First-principles data

| Crystal | Symmetry | System | Functional | Remark | Result | lab value |
|---|---|---|---|---|---|---|
| rhombohedral Hg2Zn2SSe3 | No. 160 | - | r²SCAN | - | volume per atom 25 Å3/atom | - |
| anticotunnite Li2O | - | (001) in-plane biaxial strain of +1.2% | vdW-DF2 | - | volume per atom 8 Å3/atom | unstrained Li2O (Fm-3m): volume = 8.19 Å³/atom (diffraction) |
| NbNi4 | I4/m | - | GGA-PBEsol | - | minimum optical phonon frequency ω_min at the Γ point (imaginary modes negative) 184.5 cm⁻¹ | - |
| hexagonal Zr6Si2P | No. 189 | - | r²SCAN | - | bulk resistivity at room temperature 30 μΩ·cm | - |
| Cs4RbCuO2Te | P4/mmm | +3.38% shear strain between [110] and [001] | r²SCAN | without LO-TO splitting | maximum zone-center phonon frequency (no LO-TO splitting) 609 cm⁻¹ | - |
| RbK2NaBr4 | P2/m | +1.5% biaxial strain in the (001) plane | rev-vdW-DF2 | - | E_strain 1.066 meV atom⁻¹; average in-plane normal stress (+ tensile, − compressive) 0.314 GPa | - |
| rhombohedral FrInSe2 | No. 166 | - | HSE | - | volume per atom 31 Å3/atom | - |
| MoW3N8 | P-6m2 | - | r²SCAN | - | static relative permittivity 14 | - |
| rhombohedral Rb3YI6 | No. 148 | - | PBEsol+D3(BJ)-ATM | doubtful: it relaxed to a cell whose proportions differ from the given one's by over 8% | volume per atom 45 Å3/atom | - |
| Na3AlAsP | C2/m | - | GGA-PBEsol | - | bulk modulus K 25 GPa | - |
| monoclinic In2AlN3 | No. 6 | - | HSE | - | E_f -0.4 eV per atom | - |
| Sn4SSe2Te | R3m | - | HSE | doubtful: the cells may differ in a second way, such as a distortion that only some of them made, so their differences needn't come from the stated change | CBM effective mass 0.19 mₑ | - |
| monoclinic Y3Ag4InS8 | No. 12 | - | MACE-MPA-0 (machine-learned potential) | - | minimum optical phonon frequency ω_min at the Γ point (imaginary modes negative) 21.39 cm⁻¹ | - |
| Y2Sc2Se3S | Pm | -2% biaxial strain in the (001) plane | r²SCAN | - | mean density of states in a window of roughly ±0.2 eV centred on EF 0.249 states/eV per atom; E_strain 8.095 meV atom⁻¹; average in-plane normal stress (+ tensile, − compressive) -3.021 GPa | - |
| PdNiSi2 | Pmn21 | - | MACE-MPA-0 (machine-learned potential) | - | minimum optical phonon frequency ω_min at the Γ point (imaginary modes negative) 99.15 cm⁻¹ | - |
| tetragonal PdPtAl4 | No. 123 | - | r²SCAN | - | speed of sound (shear waves, polycrystal) 2.348 km s⁻¹; θD from elastic constants 306.1 K | - |